Compound  Symmetry  Case  Theory  Remark  Result  experimental value
LaHI2  P6_3/mmc, no. 194  -  rev-vdW-DF2  -  lattice constant a 4.203 Å; lattice constant c 15.46 Å; density 5.528 g/cm³; mean distance to the nearest neighbour 2.845 Å  -
CsAuZnSe2  Cmme, no. 67  -  r2SCAN  -  lattice constant a 6.335 Å; lattice constant b 13.82 Å; lattice constant c 6.690 Å; density 6.274 g/cm³; mean distance to the nearest neighbour 2.716 Å  -
Hf2ZrTiO8  C2/m, no. 12  (001) in-plane biaxial strain of +1.5%  evGW0@r2SCAN  -  theoretical band gap 4.7 eV  -
NbMoCo  P1, no. 1  -  vdW-DF3-opt1  doubtful: it includes the strain energy of another functional's geometry  energy relative to the I4mm order 59.01 meV/atom  -
La5As4Bi  I4/mmm, no. 139  uniaxially strained by -2% along [110]  r2SCAN  -  volume 31 Å³/atom  -
Mg4Zn3CdSe8  C2, no. 5  -  LDA  -  formation energy -0.9 eV/atom  -
CsKGe2As2  P3m1, no. 156  -  PBEsol  -  elastic constant C33 56.58 GPa; elastic constant C44 21.29 GPa; Poisson's ratio (Hill average) 0.246; longitudinal speed of sound in a polycrystal 3.662 km/s; transverse speed of sound in a polycrystal 2.125 km/s; elastic Debye temperature 229.7 K  -
Ni2CuIn2  P-3m1, no. 164  -  MACE-MPA-0 (machine-learned potential)  -  lowest optical phonon at the zone centre (negative if imaginary) 89.03 cm⁻¹  -
CaPbC2O6  R-3, no. 148  -  TM  -  volume 13 Å³/atom  -
LaGaBi2  P6/mmm  -  r2SCAN  -  formation energy -0.7 eV/atom  -
Ti6PdIn  Pm-3, no. 200  under 1.5 GPa pressure  r2SCAN+SOC  -  theoretical band gap 0.0 eV  -
C6H3Cl3  C2/c, no. 15  (001) in-plane biaxial strain of -2.4%  PET-OMat-S+D3(BJ) (machine-learned potential)  -  volume 14 Å³/atom  -
CaYAg2Sn2  P-3m1, no. 164  -  r2SCAN  -  density of states within about 0.2 eV of the Fermi level 0.422 states/eV per atom  -
AuRh7  Fm-3m  -2.4% uniaxial strain along [110]  PBEsol  -  volume 14 Å³/atom  -
Fe5CoNi6  Cmmm, no. 65  -  PBEsol  -  volume 11 Å³/atom  -
Mg6Ir2Ag  P-3m1  -  HSE12s  -  density of states within about 0.2 eV of the Fermi level 0.377 states/eV per atom  -
NbMo3Se7Te  P3m1, no. 156  (0001) in-plane biaxial strain of -1%  GFN1-xTB (tight binding)  -  theoretical band gap 0.0 eV  -
C4H4Cl2  P-1, no. 2  under 3 GPa pressure  r2SCAN+D3(BJ)  -  volume 11 Å³/atom  -
B2Al3N4P  I-4m2, no. 119  -  evGW0@r2SCAN  -  theoretical smallest direct gap 2.485 eV  -
rutile SnO2  -  (100) in-plane biaxial strain of +1.5%  r2SCAN+rVV10  -  hole mass (harmonic mean over directions) 1.483 m_e; energy relative to the unstrained cell 4.757 meV/atom; mean in-plane stress, positive in tension 4.219 GPa  -
ScInO3  Pmn2_1, no. 31  lattice parameters set to YScO3 values  evGW@r2SCAN  -  theoretical smallest direct gap 3.694 eV  -
Mg2Ga2S5  P-3m1, no. 164  (0001) in-plane biaxial strain of +2%  rev-vdW-DF2  -  theoretical band gap 1.0 eV  -
chalcopyrite AgAlSe2  -  -  mBEEF  -  theoretical band gap 2.0 eV  band gap = 2.7 eV (powder, diffuse reflectance)
Sr2MgPb3  Cm, no. 8  -  GAM  doubtful: it includes the strain energy of another functional's geometry  formation energy 0.0 eV/atom  -
AgAlTiTe4  I-4, no. 82  lattice parameters set to AgAlSnTe4 values  HSE06  -  theoretical smallest direct gap 1.786 eV  -
Cd4Co  Ibam  -  PET-OMat-S (machine-learned potential)  without LO-TO splitting  highest zone-center phonon frequency 222 cm-1  -
AlGa  R-3m  -1% biaxial strain in the (0001) plane  MACE-MPA-0 (machine-learned potential)  -  lowest optical phonon at the zone centre (negative if imaginary) 77.74 cm⁻¹  -
MnPtS2  R-3m, no. 166  ferromagnetic (11-20) planes stacked antiferromagnetically  PBEsol  -  density 8.717 g/cm³; mean distance to the nearest neighbour 2.248 Å  -
TiMo4Al  C2/m  -  PBEsol  -  density of states within about 0.2 eV of the Fermi level 0.823 states/eV per atom  -
MgTi3Ir4  R-3m, no. 166  -  SevenNet-0 (machine-learned potential)  doubtful: the cell is unstable against strain in DFT  bulk modulus 169 GPa  -
RuAgPtNiAl4  Pmmm, no. 47  -  PET-OMat-S (machine-learned potential)  -  volume 14 Å³/atom  -
cubic HfO2  Fm-3m  -  PBEsol+SOC  -  theoretical smallest direct gap 3.695 eV  HfO2 (phase not stated): smallest direct gap = 5.9 eV